DFT results

Q: What does MACE-MPA-0 (machine-learned potential) give for AlAsC2Ta4 (space group P-6m2) (remark: without LO-TO splitting)?
A: The highest optical phonon frequency at Γ is 544 cm⁻¹.

Task: estimate the SevenNet-0 (machine-learned potential) result for the Mo-Nb-In compound MoNb6In (space group Pm-3).
Answer: atomic volume 18.5 A^3/atom

Task: estimate the PBEsol result for Na2PbGeTe3Se (space group Cm).
Answer: ΔH_f -0.50 eV/atom

Q: What does HSE06 give for scandium indium aluminum nitride (ScIn2AlN4) (space group Cmmm) (at 4.5 GPa)?
A: The theoretical direct band gap is 2.396 eV.

Task: estimate the QSGW result for Mg3ZnO4 (space group Pm-3m) (-3% uniaxial strain along [111]).
Answer: theoretical E_g 6.35 eV

Q: What does HSE06 give for Lu2In3Ga3N8 (space group P3m1) (on the lattice of Sc2In3Ga3N8)?
A: The mean NN distance is 2.021 angstrom and the mean distance between the lutetium site and the 4 closest atoms is 2.127 angstrom.

Q: What does TASK give for Ge3SeTe2 (space group P3m1) (biaxially strained by -1.2% in the (0001) plane)?
A: The theoretical direct band gap is 1.056 eV.

Task: estimate the HSE06 result for the Sc-Zn-In compound Sc2ZnIn (space group P4/mmm) (strained +6.75% in shear between [100] and [001]) (remark: without LO-TO splitting).
Answer: highest optical phonon frequency at Γ 231 cm⁻¹

Q: What does PBEsol give for Ag5AuIn2 (space group I4/mmm)?
A: The resistivity ρ at 300 K is 6.2 uOhm cm.

Q: What does MACE-MPA-0 (machine-learned potential) give for tetragonal bismuth(III) oxybromide (space group P4/nmm) (remark: doubtful: it relaxed to a cell whose proportions differ from the given one's by over 8%; without LO-TO splitting)?
A: The highest optical phonon frequency at Γ is 481 cm⁻¹.

Task: estimate the MACE-MPA-0 (machine-learned potential) result for GeO8Si2Ti (space group Immm) (biaxially strained by -1.6% in the (001) plane).
Answer: energy difference ΔE with respect to the unstrained lattice 11.01 meV atom⁻¹ and mean in-plane stress σ_∥ (positive = tensile) -12.61 GPa

Task: estimate the PBEsol result for ScGa3N3As (space group P3m1).
Answer: softest optical mode frequency at q = 0 (negative if unstable) 51.16 cm⁻¹

Task: estimate the r²SCAN result for BGa2InSb4 (space group R3m).
Answer: atomic volume 27.7 A^3/atom

Task: estimate the MACE-MPA-0 (machine-learned potential) result for SrLi2SiTe4 (space group I-42m) (+2.4% biaxial strain in the (001) plane) (remark: without LO-TO splitting).
Answer: highest optical phonon frequency at Γ 313 cm⁻¹

Q: What does rev-vdW-DF2 give for SiSSe (space group Cmmm)?
A: The theoretical direct band gap is 1.883 eV.

Q: What does PBEsol give for Be4OTe3 (space group P-43m)?
A: The bulk modulus B is 78 GPa.

Task: estimate the HSE06 result for MgMnSe2 (space group Cm) (remark: not the ground state).
Answer: theoretical E_g 2.39 eV

Q: What does RPA@r2SCAN give for Ta2Co (space group I4/mcm)?
A: The ΔH_f is -0.19 eV/atom.

Task: estimate the HSE06 result for the Rh-Au compound RhAu (space group I4_1/amd) (using the RhPt cell parameters).
Answer: softest optical mode frequency at q = 0 (negative if unstable) 154.7 cm⁻¹

Q: What does MACE-MPA-0 (machine-learned potential) give for Au2SSe3SiSr (space group P1)?
A: The atomic volume is 27.5 A^3/atom.

Q: What does PBEsol give for CaMg5P4 (space group P-3m1) (+2.4% biaxial strain in the (0001) plane, other dimensions held)?
A: The low-frequency dielectric constant is 20.9.

Q: What does WC give for RbBr (rubidium bromide) (space group P6_3/mmc)?
A: The atomic volume is 40.3 A^3/atom.
When RbBr (Fm-3m) is measured, the volume is 40.65 Å³/atom (diffraction).

Q: What does PBEsol give for Cs5CuO2Te (space group P4/mmm) (at 0.5 GPa)?
A: The softest optical mode frequency at q = 0 (negative if unstable) is 32.22 cm⁻¹.

Q: What does PET-MAD-S 1.6 (machine-learned potential) give for the Ti-Ta-Mo compound TiTa2Mo (space group P4/mmm)?
A: The Voigt–Reuss–Hill shear modulus is 57.37 GPa, the polycrystalline Young's modulus (Hill) is 151.9 GPa, the C11 is 225.2 GPa, the C12 is 100.9 GPa, the C13 is 116.2 GPa and the C33 is 178.5 GPa.

Q: What does DD-r2SCANH+SOC give for calcium lanthanum tantalum oxide (Ca2LaTaO6) (space group C2/m) (strained +2.25% in shear between [100] and [010])?
A: The theoretical E_g is 5.95 eV.

Task: estimate the HISS result for Cd2O6SbY (space group R3).
Answer: atomic volume 12.9 A^3/atom

Q: What does r²SCAN give for EuSc2O4I (space group P4/mmm)?
A: The ΔH_f is -3.19 eV/atom.

Q: What does SevenNet-0 (machine-learned potential) give for NbNi2In (space group P4/mmm)?
A: The ΔH_f is -0.20 eV/atom.

Q: What does WC give for barium calcium zinc oxide (Ba2CaZnO4) (space group Cmmm) (remark: doubtful: it includes the strain energy of another functional's geometry)?
A: The mixing enthalpy with respect to Cmmm Ca3ZnO4 and Cmmm Ba3ZnO4 is 102.8 meV atom⁻¹.

Q: What does r2SCAN+rVV10 give for LiAlSe2 (space group P-4m2) (remark: without LO-TO splitting)?
A: The highest optical phonon frequency at Γ is 464 cm⁻¹.

Task: estimate the rVV10 result for Pt5Se6Te4 (space group P3m1) (at 1.5 GPa).
Answer: near-Fermi-level density of states (DOS, window half-width ≈ 0.4 eV) 0.359 states/eV per atom

Q: What does r²SCAN give for the La-Sc-Zn compound LaScZn2 (space group Fm-3m)?
A: The ΔH_f is -0.30 eV/atom.